DFT results

According to PET-OMat-S (machine-learned potential), In5Ge (space group P2/m) (remark: doubtful: it relaxed to a cell whose proportions differ from the given one's by over 8%) has an atomic volume of 26.5 Å³/atom. At the PBEsol level, Nb4SiC2P (space group P-6m2) shows a near-Fermi-level density of states (DOS, window half-width ≈ 0.2 eV) of 0.366 states/eV per atom, a GH of 128.9 GPa, a Young's modulus (Voigt–Reuss–Hill average) of 326.0 GPa, a C11 of 347.3 GPa, a C12 of 143.6 GPa and a C13 of 184.9 GPa. At the MACE-MPA-0 (machine-learned potential) level, Sr2IrZn (space group R3m) shows a minimum optical phonon frequency ω_min at the Γ point (imaginary modes negative) of 76.02 cm-1. At the LDA level, Sr2BiNbO6 (space group R-3) shows a reciprocal of the direction-averaged inverse hole effective mass of 0.420 m0. At the r2SCAN level, V3Ir5 (space group Amm2) shows a formation energy of -0.54 eV per atom. At the PET-OMat-S (machine-learned potential) level, ScRhNiGa (space group F-43m) shows a formation energy of -0.71 eV per atom. According to r2SCAN, AgK2Rb2F5 (space group C2/m) has an atomic volume of 19.1 Å³/atom. According to PBEsol0, Cs2SrCd2S4 (space group C2/m) (lattice parameters set to Cs2SrZn2S4 values) has a calculated energy band gap of 3.64 eV. According to LDA, PtF2Br2 (space group Cmmm) has a minimum optical phonon frequency ω_min at the Γ point (imaginary modes negative) of 97.34 cm-1. According to PBEsol, Sr2PtPd3 (space group R-3m) has a near-Fermi-level density of states (DOS, window half-width ≈ 0.2 eV) of 0.557 states/eV per atom. Measurements on NiCu2Sn (Fm-3m) find a volume of 13.26 Å³/atom (diffraction). According to r2SCAN, NiCu2Sn (space group Amm2) has an atomic volume of 13.4 Å³/atom. According to SevenNet-l3i5 (machine-learned potential), Gd3RbTl2S6 (space group C2/m) has a minimum optical phonon frequency ω_min at the Γ point (imaginary modes negative) of 22.97 cm-1.